[PET-OMAD-S (machine-learned potential)] TiCaN2 [Pmmn]: mean atomic volume = 13.0 Å3/atom; vs lab value: volume 13.41 Å³/atom (293 K, diffraction)
[r2SCAN+SOC] Nb2Mg3 [R-3m]: heat of formation = 0.20 eV atom⁻¹
[r2SCAN meta-GGA] TlNbOBr4 [C2], +3.6% shear strain between [010] and [100]: computed direct band gap = 1.583 eV
[evGW@r2SCAN] ZnBeTe2 [I-42d]: computed electronic band gap = 2.98 eV
[N12] SnAg2Au [P4/mmm]: electronic DOS in a window of about ±0.2 eV centered on the Fermi energy = 0.304 states/eV per atom, avg. Fermi velocity vF = 11.32 10⁵ m/s, intraband plasma frequency ωp (isotropic average) = 7.921 eV, bare in-plane plasma frequency ωp,ab = 8.064 eV, Drude plasma energy ħω_p along the c axis = 7.625 eV, direction-averaged ρλ = 9.666 10⁻¹⁶ Ω m²
[HSE06+D3] γ-H4NBr, +1.5% uniaxial deformation along [100], cell otherwise fixed: computed direct band gap = 5.594 eV, strain energy = 0.062 meV atom⁻¹, uniaxial stress (tension positive) = 0.411 GPa
[HSE06 hybrid DFT] ZnCuAg2 [C2/m]: heat of formation = 0.00 eV atom⁻¹
[DFT (PBEsol)] Al4PtIr [C2/m]: mean atomic volume = 14.3 Å3/atom